First-principles data

Within HSE06+D3, ZnSnSb2 (space group I-42d) is found to have a calculated band-gap energy of 0.78 eV. In experiments on ZnSnSb2 (I-42d), the band gap is 0.4 eV.